With vdW-DF2, we obtain for Sr2Cu3O5 (space group Cmmm, #65) (+1.6% [100] uniaxial strain) a computed band gap of 0.00 eV.

Calculations on Hf2TaWCr8 (space group P-4m2, #115) with DFT (r2SCAN) yield a density of 11.32 g/cm³, a mean distance to the nearest neighbour of 2.584 Å, a lattice constant a of 4.906 Å, a lattice constant c of 6.934 Å and a mean distance from the W site to its 16 nearest neighbours of 2.902 Å.

Calculations on Cd3SiS2F6 (space group P-3m1, #164) with MS0 (remark: doubtful) yield a hole mass (harmonic mean over directions) of 3.179 m_e.

Calculations on ZrSiC2 (space group Pmm2) with DFT (r2SCAN) yield a volume of 12.6 Å³/atom.

Calculations on Sc4ZrAu (space group P4/mmm) with hybrid DFT (HSE06) yield a formation energy of -0.24 eV/atom.

With r²SCAN+D4, we obtain for MgCdHgSe3 (space group C2221, #20) (remark: doubtful: it includes the strain energy of another functional's geometry) a formation energy of -0.81 eV/atom.

In the lab, InAs (wurtzite, P63mc) shows a band gap of 0.48 eV (nanostructure, 10 K, polarized photocurrent spectroscopy). Calculations on 2H-indium(III) arsenide with PBE0 yield a computed band gap of 1.10 eV.

With HSE03, we obtain for Hf3Ti2In3 (space group Immm, #71) a density of states within about 0.2 eV of the Fermi level of 0.600 states/eV per atom.

With DFT (LDA), we obtain for Nb6Cr2Sn (space group Imm2, #44) (under biaxial strain of -3% in the (001) plane) a density of states within about 0.2 eV of the Fermi level of 1.032 states/eV per atom.

As measured, Na2UO4 (Pccn) has a volume of 14.49 Å³/atom (diffraction). Calculations on sodium monouranate (space group Cmmm, #65) with DFT (r2SCAN) yield a volume of 16.2 Å³/atom.

In experiments on unstrained MgSiO3 (Pbca), the volume is 10.39 Å³/atom (diffraction). Calculations on CaIrO3-type magnesium metasilicate (+2.4% [100] uniaxial strain) with hybrid DFT (HSE06) yield a volume of 8.2 Å³/atom.

Calculations on In3GaN3Sb (space group Amm2, #38) with MACE-MPA-0 (machine-learned potential) yield a volume of 18.9 Å³/atom.